First-principles data

hexagonal NaNbS2 (P63/mmc), -2.25% (0001) biaxial strain
functional: PBE
strain normal to the (0001) plane: 1.382 %

hexagonal boron phosphide (BP) (P-6m2), P-6m2 symmetry prior to optimization
functional: PBE+D3(BJ)
density: 2.246 g/cm³
mean distance to the nearest neighbour: 1.846 Å
lattice constant a: 3.198 Å
lattice constant c: 6.976 Å
shortest distance from B to another atom: 1.846 Å
observed: BP (F-43m): density 2.9 g/cm³

Ti3W2VN6 (Amm2)
functional: PET-OMat-S (machine-learned potential)
bulk modulus: 298 GPa

WSbI (P-6m2)
functional: PBEsol
density of states at the Fermi level: 0.872 states/eV per atom

Y2CrCoO6 (P-6m2)
functional: PBE
magnetic moment: 0.46 μB/atom

monoclinic ordered Sn0.75Si0.25O2 (P2), under uniaxial strain of +2% in the [100] direction
functional: rigid-ion Morse (force field)
energy relative to the unstrained cell: 3.242 meV/atom
uniaxial stress, positive in tension: 4.801 GPa

WVO4 (I-4m2), started as I-4m2
functional: LAK
magnetic moment: 0.47 μB/atom

rhombohedral ScGa3O6 (R3)
functional: PBE
lattice constant a: 5.132 Å
lattice constant c: 13.83 Å
density: 5.529 g/cm³
mean distance to the nearest neighbour: 1.963 Å
shortest distance from Ga to its first shell of neighbours: 1.943 Å
longest distance from Ga to its first shell of neighbours: 2.145 Å

rhombohedral cadmium chloride (CdCl2) (R-3m), -0.75% (0001) biaxial strain
functional: HSE06
calculated band gap: 4.62 eV
observed: unstrained CdCl2 (R-3m): band gap 6.4 eV (single crystal, near-normal-incidence reflectance)

trigonal CaLa2Zr (P-3m1)
functional: PBEsol
density of states within about 0.2 eV of the Fermi level: 1.195 states/eV per atom
mean Fermi velocity: 2.648 10⁵ m/s

Ta3RuCo2Si3 (Pmma)
functional: PBE
largest spin moment on one atom: 0.510 μB

monoclinic NiP2 (C2/c), +1.6% biaxial strain in the (100) plane
functional: r2SCAN
energy relative to the unstrained cell: 9.079 meV/atom
mean in-plane stress, positive in tension: 6.183 GPa

orthorhombic boron nitride (BN) (Fmm2), +1.5% (010) biaxial strain
functional: GW (G₀W₀@PBE)
calculated band gap: 4.80 eV
observed: unstrained BN (phase not stated): band gap 6.0 eV

orthorhombic nickel monosilicide (NiSi) (Pmmn)
functional: PBEsol
remark: doubtful: it includes the strain energy of another functional's geometry
energy relative to the P213 structure: -45.97 meV/atom

CoPd5Cl2, 2D slab
functional: r2SCAN
magnetic moment: 0.59 μB/atom

TaNbMo2Al12 (Pmmm)
functional: BLYP
density of states within about 0.4 eV of the Fermi level: 0.399 states/eV per atom

orthorhombic HfTa2MoC4 (Pmm2)
functional: PBEsol
formation energy: -0.58 eV/atom

tetragonal Nb4NiSi (P4/mcc)
functional: PBE
volume: 16.1 Å³/atom

Al4P3As (Amm2), on the lattice of Al4P3Sb
functional: B3LYP
calculated smallest direct gap: 3.067 eV

orthorhombic VMoGeSi3 (Amm2), at 3 GPa
functional: r2SCAN
volume: 13.2 Å³/atom

hexagonal WSSe (P-6m2), 5% unlike-species pairs, P-6m2 ordering
functional: PET-OMAD-S+D3(BJ) (machine-learned potential)
volume: 17.7 Å³/atom

low cristobalite (silica)
functional: PBEsol
energy relative to the Ima2 structure: -4.31 meV/atom

monoclinic CuAl3 (C2/m), under uniaxial strain of +1.2% in the [100] direction
functional: LDA
calculated band gap: 0.00 eV

orthorhombic Cu4In3Sn (Pmm2), under uniaxial strain of +1% in the [100] direction
functional: PET-OMat-S (machine-learned potential)
energy relative to the unstrained cell: 0.358 meV/atom
uniaxial stress, positive in tension: 0.597 GPa